[PBE+D3(BJ)] Mo2PS2 [R-3m], at 6 GPa: lattice constant a = 3.079 Å, c-axis length = 26.99 Å, ρ = 6.450 g/cm3, mean nearest-neighbour (NN) spacing = 2.379 Å, shortest S–neighbor distance in the first coordination shell = 2.340 Å, largest S–ligand distance in the first coordination shell = 2.340 Å
[DFT-PBEsol] Ge4Si3C3 [R3m]: lattice constant a = 3.524 Å, c-axis length = 44.11 Å, ρ = 4.315 g/cm3, mean nearest-neighbour (NN) spacing = 2.068 Å, shortest Ge–neighbor distance in the first coordination shell = 1.946 Å, largest Ge–ligand distance in the first coordination shell = 2.383 Å
[DFT-r2SCAN] Bi₂TiAlO₆ [Fm-3m, no. 225]: lattice constant a = 7.711 Å, ρ = 8.531 g/cm3, mean nearest-neighbour (NN) spacing = 2.066 Å, shortest O–neighbor distance in the first coordination shell = 1.893 Å, largest O–ligand distance in the first coordination shell = 1.962 Å
[DFT-PBE] BaCaZr₂O₆ [P4/mmm, no. 123]: lattice constant a = 4.176 Å, c-axis length = 8.348 Å, ρ = 5.200 g/cm3, mean nearest-neighbour (NN) spacing = 2.244 Å, shortest Zr–neighbor distance in the first coordination shell = 2.038 Å, largest Zr–ligand distance in the first coordination shell = 2.135 Å
[rev-vdW-DF2] WMoSTe₃ [Imm2, no. 44], biaxial ε∥ = -3%, (010) plane: lattice constant a = 3.348 Å, unit cell dimension b = 28.19 Å, c-axis length = 5.796 Å, ρ = 8.434 g/cm3, mean nearest-neighbour (NN) spacing = 2.615 Å, shortest W–neighbor distance in the first coordination shell = 2.714 Å
[DFT-PBEsol] ScBN2 [R3]: lattice constant a = 4.948 Å, c-axis length = 19.71 Å, ρ = 2.996 g/cm3, mean nearest-neighbour (NN) spacing = 1.609 Å
[DFT-PBE] calcite-type MgCO₃: lattice constant a = 4.685 Å, c-axis length = 15.18 Å, ρ = 2.912 g/cm3, mean nearest-neighbour (NN) spacing = 1.463 Å, shortest Mg–neighbor distance in the first coordination shell = 2.126 Å, largest Mg–ligand distance in the first coordination shell = 2.126 Å [observed: a = 4.643, c = 15.035 Å (X-ray diffraction), density = 3 g/cm³ (magnesite, specific gravity)]
[DFT-PBE] Sr₂HfRuO₆ [P4/mmm, no. 123]: lattice constant a = 5.720 Å, c-axis length = 4.060 Å, ρ = 6.886 g/cm3, mean nearest-neighbour (NN) spacing = 2.176 Å
[rev-vdW-DF2] SnGe₄STe₄ [R3m, no. 160], biaxial ε∥ = +0.75%, (11-20) plane: lattice constant a = 4.211 Å, c-axis length = 53.78 Å, ρ = 5.772 g/cm3, mean nearest-neighbour (NN) spacing = 2.828 Å, shortest S–neighbor distance in the first coordination shell = 2.748 Å, largest S–ligand distance in the first coordination shell = 3.095 Å
[PBE+U] Ni₂Ga₂O₅ [P6₃/mmc, no. 194]: lattice constant a = 3.224 Å, c-axis length = 22.22 Å
[DFT-PBEsol] rock-salt PbTe [Fm-3m]: lattice constant a = 6.443 Å, ρ = 8.315 g/cm3, mean nearest-neighbour (NN) spacing = 3.221 Å, shortest Pb–neighbor distance in the first coordination shell = 3.221 Å, largest Pb–ligand distance in the first coordination shell = 3.221 Å [observed: a = 6.46 Å (cubic, 298 K), density = 8.16 g/cm³ (300 K)]
[DFT-PBEsol] Sn₂SeTe [Cm, no. 8], +0.75% strain applied along the [001] axis: lattice constant a = 13.61 Å, unit cell dimension b = 6.131 Å, c-axis length = 8.709 Å, ρ = 6.424 g/cm3, mean nearest-neighbour (NN) spacing = 2.994 Å, shortest Te–neighbor distance in the first coordination shell = 3.067 Å
[DFT-PBEsol] GeSiN₂O [P2₁, no. 4], biaxial ε∥ = +1.5%, (010) plane: lattice constant a = 5.453 Å, unit cell dimension b = 4.969 Å, c-axis length = 5.469 Å, ρ = 3.632 g/cm3, mean nearest-neighbour (NN) spacing = 1.704 Å, shortest Si–neighbor distance in the first coordination shell = 1.640 Å
[DFT-PBEsol] Na₂Mn₂AsSb [P4mm, no. 99], -1.2% strain applied along the [110] axis: lattice constant a = 4.140 Å, c-axis length = 7.273 Å, ρ = 4.695 g/cm3, mean nearest-neighbour (NN) spacing = 2.722 Å, shortest Na–neighbor distance in the first coordination shell = 3.075 Å, largest Na–ligand distance in the first coordination shell = 3.635 Å
[DFT-r2SCAN] NaGe₅ [P-42₁m, no. 113], +1% strain applied along the [110] axis: lattice constant a = 5.644 Å, c-axis length = 7.833 Å, ρ = 5.139 g/cm3, mean nearest-neighbour (NN) spacing = 2.545 Å, shortest Na–neighbor distance in the first coordination shell = 2.762 Å, largest Na–ligand distance in the first coordination shell = 3.260 Å
[DFT-PBEsol] NaLiS₂ [P3m1, no. 156], biaxial ε∥ = +0.5%, (0001) plane: lattice constant a = 4.242 Å, c-axis length = 9.822 Å, ρ = 2.041 g/cm3, mean nearest-neighbour (NN) spacing = 2.448 Å, shortest Na–neighbor distance in the first coordination shell = 2.677 Å, largest Na–ligand distance in the first coordination shell = 2.870 Å
[DFT-PBEsol] NbSiC₂ [P-3m1, no. 164]: lattice constant a = 3.478 Å, c-axis length = 8.843 Å, ρ = 5.200 g/cm3, mean nearest-neighbour (NN) spacing = 2.011 Å
[DFT-PBEsol] MnVAsP [P3m1, no. 156], at 3 GPa: lattice constant a = 3.165 Å, c-axis length = 6.108 Å, ρ = 6.637 g/cm3, mean nearest-neighbour (NN) spacing = 2.335 Å, shortest V–neighbor distance in the first coordination shell = 2.376 Å, largest V–ligand distance in the first coordination shell = 2.471 Å
[DFT-PBEsol] BaSrZr₂S₆ [P-6m2, no. 187], at 0.5 GPa: lattice constant a = 6.684 Å, c-axis length = 6.111 Å, ρ = 4.212 g/cm3, mean nearest-neighbour (NN) spacing = 2.694 Å, shortest S–neighbor distance in the first coordination shell = 2.532 Å, largest S–ligand distance in the first coordination shell = 2.532 Å
[DFT-PBE] Cr₂WMoN₄ [Cm, no. 8], biaxial ε∥ = +2.4%, (100) plane: lattice constant a = 11.84 Å, unit cell dimension b = 2.864 Å, c-axis length = 4.958 Å, ρ = 9.560 g/cm3, mean nearest-neighbour (NN) spacing = 2.092 Å, shortest W–neighbor distance in the first coordination shell = 2.103 Å
[rev-vdW-DF2] cotunnite-type SnCl₂ [Pnma, no. 62], biaxial ε∥ = +1.5%, (100) plane: lattice constant a = 7.614 Å, unit cell dimension b = 4.449 Å, c-axis length = 9.325 Å, ρ = 3.987 g/cm3, mean nearest-neighbour (NN) spacing = 2.734 Å, shortest Sn–neighbor distance in the first coordination shell = 2.696 Å [observed: SnCl2 (Pnma): a = 7.793, b = 4.43, c = 9.207 Å (diffraction, on the paper's own axes); unstrained SnCl2 (Pnma): density = 3.951 g/cm³]
[DFT-PBE] Mn2Co3Ni3 [P-4m2]: lattice constant a = 3.564 Å, c-axis length = 6.983 Å, ρ = 8.665 g/cm3, mean nearest-neighbour (NN) spacing = 2.484 Å, shortest Ni–neighbor distance in the first coordination shell = 2.492 Å, largest Ni–ligand distance in the first coordination shell = 2.520 Å
[DFT-PBEsol] AuScSn₂O₆ [Pmm2, no. 25]: lattice constant a = 3.984 Å, unit cell dimension b = 8.515 Å, c-axis length = 3.975 Å, ρ = 7.086 g/cm3, mean nearest-neighbour (NN) spacing = 2.031 Å, shortest Au–neighbor distance in the first coordination shell = 2.080 Å
[DFT-PBEsol] Zr₄TaC₅ [I4/mmm, no. 139]: lattice constant a = 3.270 Å, c-axis length = 23.09 Å, ρ = 8.152 g/cm3, mean nearest-neighbour (NN) spacing = 2.273 Å, shortest C–neighbor distance in the first coordination shell = 2.216 Å, largest C–ligand distance in the first coordination shell = 2.389 Å